DFT results

Si2H6O2S in Cmcm | rVV10 (remark: doubtful: two programs disagree under rVV10) | cell volume per atom 13 A^3/atom
dhcp Al | r²SCAN | cell volume per atom 16 A^3/atom [measured: Al (Fm-3m): volume = 16.41 Å³/atom (diffraction)]
Be1 Se1 Te1 Zn1 in Pmm2, -1% (010) biaxial strain | r²SCAN | cell volume per atom 22 A^3/atom
Sn1 Te3 Zn2 in P-3m1 | PBEsol | cell volume per atom 25 A^3/atom
Ag1 La1 O8 S1 Se1 in P3m1 | PBEsol | cell volume per atom 16 A^3/atom
KInP2S7 in C2, at 2 GPa | r²SCAN+D3(BJ) | cell volume per atom 23 A^3/atom [measured: KInP2S7 (C2) at ambient pressure: volume = 24.74 Å³/atom (diffraction)]
Ir10 Ta1 Ti1 in Pmmm, +2% (001) biaxial strain | PBEsol | cell volume per atom 15 A^3/atom
Mo1 N4 Ru2 Ti1 in P-3m1, at a pressure of 9 GPa | r²SCAN | cell volume per atom 10 A^3/atom
ordered In$_{0.5}$Al$_{0.5}$S in I-42d | r²SCAN+rVV10 | cell volume per atom 24 A^3/atom
Al1 Li1 O2 in P6$_3$/mmc | r²SCAN | cell volume per atom 10 A^3/atom [measured: Al1 Li1 O2 (P41212): volume = 10.43 Å³/atom (345 K, diffraction)]
Au7 Cu2 In2 in Immm | r²SCAN | cell volume per atom 18 A^3/atom
Bi5 Hf3 In1 in P6/mmm | r²SCAN | cell volume per atom 31 A^3/atom